At the AFQMC on the volume (with the RPA's size correction) level, wurtzite-derived MgGeN2 shows a bulk modulus by AFQMC of 156.7 GPa, a volume by AFQMC of 11.82 Å³ per atom and a correction by AFQMC to the volume of 0.7 %.
At the AFQMC on the volume (with the RPA's size correction) level, AgLiF2 [R-3m] shows a bulk modulus by AFQMC of 62.7 GPa, a volume by AFQMC of 12.12 Å³ per atom and a correction by AFQMC to the volume of 4.6 %.
At the AFQMC on the volume (with the RPA's size correction) level, wurtsalt ZrZnN2 [P3m1] shows a bulk modulus by AFQMC of 192.6 GPa, a volume by AFQMC of 12.32 Å³ per atom and a correction by AFQMC to the volume of 0.3 %.
At the AFQMC on the volume (with the RPA's size correction) level, MgNaAs [P4/nmm] shows a bulk modulus by AFQMC of 35.8 GPa, a volume by AFQMC of 23.11 Å³ per atom and a correction by AFQMC to the volume of 1.0 %. Experimentally, it has a volume of 23.18 Å³/atom (diffraction).
At the AFQMC on the volume (with the RPA's size correction and r²SCAN's curve) level, cubic PbZrO3 [Pm-3m] shows a bulk modulus by AFQMC of 172.9 GPa and a volume by AFQMC of 14.20 Å³ per atom. As measured, PbZrO3 (orthorhombic (I), Pbam) has a bulk modulus of 154 GPa (Birch-Murnaghan fit with K' fixed at 4, high-pressure X-ray diffraction). As measured, PbZrO3 (Pbam) has a volume of 14.27 Å³/atom (100 K, diffraction).
According to AFQMC on the volume (with the RPA's size correction), GaNaSi2O6 clinopyroxene has a bulk modulus by AFQMC of 123.2 GPa, a volume by AFQMC of 10.47 Å³ per atom and a correction by AFQMC to the volume of 0.2 %. Experiment gives GaNaSi2O6 (C2/c) a bulk modulus of 122 GPa (clinopyroxene, 300 K) and a volume of 10.41 Å³/atom (190 K, diffraction).
According to AFQMC on the volume (with the RPA's size correction), SnAlAgTe4 [I-4] has a bulk modulus by AFQMC of 28.9 GPa, a volume by AFQMC of 32.99 Å³ per atom and a correction by AFQMC to the volume of -2.8 %.
At the AFQMC on the volume (with the RPA's size correction) level, Sr2CdTeO6 [C2/m] shows a bulk modulus by AFQMC of 135 GPa, a volume by AFQMC of 13.62 Å³ per atom and a correction by AFQMC to the volume of -1.1 %.
According to AFQMC on the volume (with the RPA's size correction), MgSr2TeO6 [C2/m] has a bulk modulus by AFQMC of 141.6 GPa, a volume by AFQMC of 12.35 Å³ per atom and a correction by AFQMC to the volume of -0.7 %.
According to AFQMC on the volume (with the RPA's size correction), Al2SiS [I-42d] has a bulk modulus by AFQMC of 72.9 GPa, a volume by AFQMC of 21.65 Å³ per atom and a correction by AFQMC to the volume of 0.0 %.
According to AFQMC on the volume (with the RPA's size correction), ringwoodite (Mg2SiO4) has a bulk modulus by AFQMC of 200 GPa, a volume by AFQMC of 9.38 Å³ per atom and a correction by AFQMC to the volume of 0.2 %. In experiments on it, the bulk modulus is 184 GPa (γ (γ-spinel), adiabatic) and the volume is 9.36 Å³/atom (diffraction).
According to AFQMC on the volume (with the RPA's size correction and r²SCAN's curve), Y2O2(CN2) [P63/mmc] has a bulk modulus by AFQMC of 128.9 GPa and a volume by AFQMC of 13.88 Å³ per atom.
At the AFQMC on the volume (with the RPA's size correction) level, CdLiPS4 [I-4] shows a bulk modulus by AFQMC of 30.4 GPa, a volume by AFQMC of 22.97 Å³ per atom and a correction by AFQMC to the volume of -2.5 %.
At the AFQMC on the volume (with the RPA's size correction) level, CaZnF4 [I41/a] shows a bulk modulus by AFQMC of 76.2 GPa, a volume by AFQMC of 12.70 Å³ per atom and a correction by AFQMC to the volume of 2.0 %. Experiment gives it a volume of 13.00 Å³/atom (diffraction).
According to AFQMC on the volume (with the RPA's size correction and r²SCAN's curve), chalcopyrite CuBSe2 [I-42d] has a bulk modulus by AFQMC of 101.9 GPa and a volume by AFQMC of 16.76 Å³ per atom.
According to AFQMC on the volume (with the RPA's size correction), zircon-type ScAsO4 [I41/amd] has a bulk modulus by AFQMC of 158.2 GPa, a volume by AFQMC of 11.44 Å³ per atom and a correction by AFQMC to the volume of -0.8 %.
According to AFQMC on the volume (with the RPA's size correction and r²SCAN's curve), Cu2AlBO4 [I-4] has a bulk modulus by AFQMC of 183.1 GPa and a volume by AFQMC of 9.47 Å³ per atom.
According to AFQMC on the volume (with the RPA's size correction), zinc-blende GaAs [F-43m] has a bulk modulus by AFQMC of 87 GPa, a volume by AFQMC of 22.54 Å³ per atom and a correction by AFQMC to the volume of -0.9 %. As measured, it has a bulk modulus of 75.5 GPa (zincblende, 300 K) and a volume of 22.59 Å³/atom (diffraction).
According to AFQMC on the volume (with the RPA's size correction), Rb2CaCl4 [I4/mmm] has a bulk modulus by AFQMC of 20.8 GPa, a volume by AFQMC of 32.83 Å³ per atom and a correction by AFQMC to the volume of 0.6 %.
At the AFQMC on the volume (with the RPA's size correction) level, ordered Sr0.5Ca0.5O2 [C2] shows a bulk modulus by AFQMC of 74.9 GPa, a volume by AFQMC of 13.99 Å³ per atom and a correction by AFQMC to the volume of 1.0 %.
According to AFQMC on the volume (with the RPA's size correction), lithium niobate-type TiMgO3 has a bulk modulus by AFQMC of 173.8 GPa, a volume by AFQMC of 10.17 Å³ per atom and a correction by AFQMC to the volume of -0.2 %. In experiments on TiMgO3 (R-3), the bulk modulus is 161 GPa (single crystal, high-pressure single-crystal X-ray diffraction) and the volume is 10.25 Å³/atom (diffraction).
According to AFQMC on the volume (with the RPA's size correction and r²SCAN's curve), CeK2Te3O12 [R-3m] has a bulk modulus by AFQMC of 91.4 GPa and a volume by AFQMC of 15.86 Å³ per atom.
At the AFQMC on the volume (with the RPA's size correction) level, SnF3 [Fm-3m] shows a bulk modulus by AFQMC of 55.6 GPa, a volume by AFQMC of 20.58 Å³ per atom and a correction by AFQMC to the volume of -0.1 %.
At the AFQMC on the volume (with the RPA's size correction) level, Ag2Sr5O8 [I4/mmm] shows a bulk modulus by AFQMC of 92.9 GPa, a volume by AFQMC of 14.86 Å³ per atom and a correction by AFQMC to the volume of -0.8 %.
At the AFQMC on the volume (with the RPA's size correction) level, Ga3SiCN3 [Pm] shows a bulk modulus by AFQMC of 200 GPa, a volume by AFQMC of 11.09 Å³ per atom and a correction by AFQMC to the volume of 0.5 %.
At the AFQMC on the volume (with the RPA's size correction) level, Ag3LiO2 [Ibam] shows a bulk modulus by AFQMC of 75 GPa, a volume by AFQMC of 14.17 Å³ per atom and a correction by AFQMC to the volume of 1.4 %. Measurements on it find a volume of 14.10 Å³/atom (diffraction).
According to AFQMC on the volume (with the RPA's size correction and r²SCAN's curve), calcite-type AlBO3 [R-3c] has a bulk modulus by AFQMC of 217 GPa and a volume by AFQMC of 7.94 Å³ per atom. In experiments on it, the bulk modulus is 207.2 GPa (synchrotron powder XRD in a diamond anvil cell at room temperature) and the volume is 7.91 Å³/atom (diffraction).
At the AFQMC on the volume (with the RPA's size correction) level, Al2CaO4 [P21/m] shows a bulk modulus by AFQMC of 169.2 GPa, a volume by AFQMC of 10.40 Å³ per atom and a correction by AFQMC to the volume of 0.7 %. In the lab, Al2CaO4 (P21/c) shows a volume of 12.73 Å³/atom (diffraction).
At the AFQMC on the volume (with the RPA's size correction and r²SCAN's curve) level, cubic antiperovskite Ba3AsN shows a bulk modulus by AFQMC of 45.2 GPa and a volume by AFQMC of 31.69 Å³ per atom.
At the AFQMC on the volume (with the RPA's size correction) level, K2NiF4-type SnBa2O4 shows a bulk modulus by AFQMC of 110.8 GPa, a volume by AFQMC of 16.27 Å³ per atom and a correction by AFQMC to the volume of 0.1 %. Experiment gives SnBa2O4 (I4/mmm) a volume of 16.17 Å³/atom (diffraction).
At the AFQMC on the volume (with the RPA's size correction) level, scheelite-type MoSrO4 shows a bulk modulus by AFQMC of 70.5 GPa, a volume by AFQMC of 14.50 Å³ per atom and a correction by AFQMC to the volume of -0.8 %. Measurements on it find a bulk modulus of 73 GPa (from elastic constants compiled in Landolt-Börnstein) and a volume of 14.55 Å³/atom (diffraction).
According to AFQMC on the volume (with the RPA's size correction and r²SCAN+rVV10's curve), Cd2CaP2 [P-3m1] has a bulk modulus by AFQMC of 65.3 GPa and a volume by AFQMC of 22.06 Å³ per atom. Measurements on it find a volume of 22.28 Å³/atom (diffraction).